Simulation summary

Calculations on chalcopyrite-type ZnGeP2 with r²SCAN yield a volume of 19.9 Å^3/atom. Experimentally, it has a volume of 20.05 Å³/atom (diffraction).
With r2SCAN+rVV10, we obtain for monoclinic AcNaO2 (P21/c) a volume of 15.5 Å^3/atom.
Calculations on orthorhombic NbMg2LaN4 (Pmn21) with r²SCAN yield a volume of 15.0 Å^3/atom.
With HSE06+D3, we obtain for monoclinic Bi2Se3 (C2/m) a volume of 28.9 Å^3/atom. In the lab, Bi2Se3 (R-3m) shows a volume of 28.38 Å³/atom (diffraction).
With r2SCAN+rVV10, we obtain for LiCd2AlTe4 (Pmn21) a volume of 32.1 Å^3/atom.
With r2SCAN+rVV10, we obtain for irarsite (IrAsS) (P213) a volume of 16.2 Å^3/atom.
With r2SCAN+rVV10, we obtain for AgNbS2 (P63/mmc) a volume of 18.9 Å^3/atom.
With r2SCAN+rVV10, we obtain for WTe (P63/m) a volume of 27.3 Å^3/atom.
With r2SCAN+rVV10, we obtain for Na2LuS2 (P-3m1) a volume of 25.2 Å^3/atom.
With GGA-PBEsol, we obtain for tetragonal CoMo2 (I4/mcm) a volume of 13.6 Å^3/atom.
With r²SCAN, we obtain for cubic Laves phase Fe2Gd a volume of 16.8 Å^3/atom.
Calculations on monoclinic Ti2O3 (P21/c) with r2SCAN+U yield a volume of 10.8 Å^3/atom. When Ti2O3 (R-3c) is measured, the volume is 10.53 Å³/atom (diffraction).
With r²SCAN, we obtain for monoclinic BiTl2NaF6 (C2/c) a volume of 17.7 Å^3/atom.
With rev-vdW-DF2, we obtain for NH4F (P63mc) a volume of 10.3 Å^3/atom. When it is measured, the volume is 10.17 Å³/atom (diffraction).
With r²SCAN, we obtain for tetragonal Tl6CaBa (P4/mmm) a volume of 30.4 Å^3/atom.
With r²SCAN, we obtain for tetragonal CdHgSi2As4 (I-4) a volume of 24.0 Å^3/atom.